## KLaS2 [R-3m], +3% uniaxial strain along [1-100]
DD-RSH-CAM+SOC results
calculated band gap: 4.18 eV
experimental value: KLaS2 (R-3m): band gap = 3.82 eV (doped, band edge in photoluminescence excitation)

## Sr2BiSbO6 [R-3]
vdW-DF3-opt2 results
CBM effective mass: 0.49 mₑ

## MgZn3O4 [Pmm2]
HSE06 results
calculated minimum vertical band gap: 2.951 eV
experimental value: MgZn3O4 (alloy, P63mc): band gap = 3.83 eV (film, optical absorption)

## Li2Ag2SeTe [P-6m2]
r2SCAN+D3(BJ) results
remark: doubtful: the gap is so narrow that the bands may be crossed or inverted
calculated band gap: 0.08 eV

## CsN2 [I4/mmm], in the CsO2 lattice
PBEsol results
product of resistivity and electron mean free path in the ab plane: 21.47 10⁻¹⁶ Ω m²
ρ_0λ along c: 11.61 10⁻¹⁶ Ω m²

## Heusler TaCo2Al, (001)-plane biaxial strain: -2.25%, cell clamped out of plane
PBEsol results
density of states N(E) averaged over approximately E_F ± 0.2 eV: 0.544 states/eV per atom
mean Fermi speed: 2.695 10⁵ m/s
spin polarization near the Fermi level: 6.38 %
max. atomic spin moment m_s: 0.921 Bohr magnetons
E_strained − E_unstrained: 20.98 meV per atom
direction-averaged in-plane stress σ_ip (positive for tension): -11.89 GPa
experimental value: unstrained TaCo2Al (Fm-3m): ordered moment = 0.75 μB (for Co)

## CaAgAl4 [F-43m]
PET-OMAD-S (machine-learned potential) results
mean atomic volume: 19.3 A^3/atom

## PbB2ZrS3O3 [P1]
r2SCAN results
mean atomic volume: 17.3 A^3/atom

## α-arsenic(III) telluride [C2/m], uniaxially strained by -4.5% along [001], zero transverse strain
SevenNet-l3i5+D3(BJ) (machine-learned potential) results
remark: without LO-TO splitting
highest optical phonon frequency at Γ: 190 1/cm
experimental value: unstrained As2Te3 (alpha, monoclinic, C2/m): highest zone-centre phonon = 200 cm⁻¹ (powder, 300 K, Raman spectroscopy)

## ZnTa2O6 [P42/mnm]
PBEsol results
K_0: 200 GPa

## CuScTe2 [R3m]
r2SCAN results
mean atomic volume: 30.1 A^3/atom

## Ag4I3Br [I-42m]
GFN1-xTB (tight binding) results
lowest optical-branch frequency at the BZ center (negative for an imaginary mode): 42.35 1/cm

## wurtzite beryllia [P6_3mc], (10-10) in-plane biaxial strain of +1%
HSE06 results
calculated band gap: 9.40 eV
experimental value: unstrained BeO (P63mc): band gap = 10.6 eV

## MgY3N [Pm-3m]
HSE06 results
v_L (polycrystal): 5.691 km/s
polycrystalline shear wave velocity: 3.337 km/s
Debye temperature Θ_D from the average sound velocity: 385.9 K

## Ti2NiAu [P4mm], (100) in-plane biaxial strain of -1.2%
HSE06 results
density of states N(E) averaged over approximately E_F ± 0.2 eV: 0.480 states/eV per atom
mean Fermi speed: 4.191 10⁵ m/s
E_strained − E_unstrained: 2.767 meV per atom
direction-averaged in-plane stress σ_ip (positive for tension): -2.468 GPa

## Au2InSnBiSb [P-4m2]
HSE06 results
calculated band gap: 0.00 eV